Benchmark for C6H4AgNO2 (P21/c)

Volume
- calculated, r2SCAN+rVV10: 9.82 Å³/atom
- experiment: 10.83 Å³/atom (298 K, diffraction)
- experiment: 10.17 Å³/atom (110 K, diffraction)